Task: estimate the PBE+U result for double perovskite Bi<sub>2</sub>CrFeO<sub>6</sub>.
Answer: total magnetic moment per atom 0.00 Bohr magnetons per atom

Q: What does PBEsol give for Fe5Co4Ni (P4/mmm)?
A: The total magnetic moment per atom is 2.17 Bohr magnetons per atom.
Experimentally, Fe5Co4Ni (alloy, Im-3m) has a saturation moment per atom of 2.126 μB (300 K, VSM saturation at room temperature).

Q: What does PBEsol give for gamma′-Fe4C (Pm-3m)?
A: The total magnetic moment per atom is 1.59 Bohr magnetons per atom.

Task: estimate the PBE result for Fe<sub>7</sub>Co intermetallic (Im-3m, #229).
Answer: total magnetic moment per atom 2.29 Bohr magnetons per atom

Task: estimate the PBEsol result for Ni<sub>4</sub>FePt<sub>3</sub> intermetallic (I4/mmm, #139).
Answer: total magnetic moment per atom 0.84 Bohr magnetons per atom

Q: What does PBE+U give for MgMn7O12 (R-3)?
A: The total magnetic moment per atom is 1.35 Bohr magnetons per atom.

Q: What does PBE+D3(BJ) give for ordered VS<sub>1.5</sub>Se<sub>0.5</sub> (P3m1, #156)?
A: The total magnetic moment per atom is 0.04 Bohr magnetons per atom.

Task: estimate the LDA result for Fe3Co (Cmmm) (+3% uniaxial strain along [010]).
Answer: total magnetic moment per atom 2.31 Bohr magnetons per atom
Experimentally, unstrained Fe0.75Co0.25 (alloy, Im-3m) has a saturation moment per atom of 2.45 μB (magnetization).

Q: What does LDA (VWN) give for CoAg intermetallic (P4/mmm, #123) (in the CoPt lattice)?
A: The total magnetic moment per atom is 0.81 Bohr magnetons per atom.

Q: What does r2SCAN give for ScBiFe<sub>2</sub>O<sub>6</sub> (scandium bismuth iron oxide) (R3, #146)?
A: The total magnetic moment per atom is 0.00 Bohr magnetons per atom.

Q: What does r2SCAN give for Co (cobalt) (Fm-3m, #225)?
A: The total magnetic moment per atom is 1.86 Bohr magnetons per atom.
In experiments on Co (Fm-3m), the saturation moment per atom is 1.751 μB (β).

Q: What does PBE give for Y<sub>2</sub>Mn<sub>12</sub>GaGe<sub>11</sub> (yttrium manganese gallium germanide) (P6mm, #183)?
A: The total magnetic moment per atom is 0.89 Bohr magnetons per atom.